Calculated properties

## Zn3STe2 (P3m1, no. 156)
GGA-PBEsol results
lowest optical phonon frequency at Γ (imaginary shown as negative): 33.92 cm^-1

## SnO2 (stannic oxide) (P4_2/nmc, no. 137)
vdW-DF-cx results
mean atomic volume: 11.8 Å³ per atom
expt.: SnO2 (P42/mnm): volume 11.92 Å³/atom (diffraction)

## Ga4Al4N7As (Pm, no. 6), uniaxial strain ε = +0.8% along [100]
GGA-PBE results
maximum first-shell N–neighbour separation r_max: 2.038 angstrom
mean ε_trans: -0.189 %

## Cd2BiCl (R-3m, no. 166)
GGA-PBE results
mean atomic volume: 29.2 Å³ per atom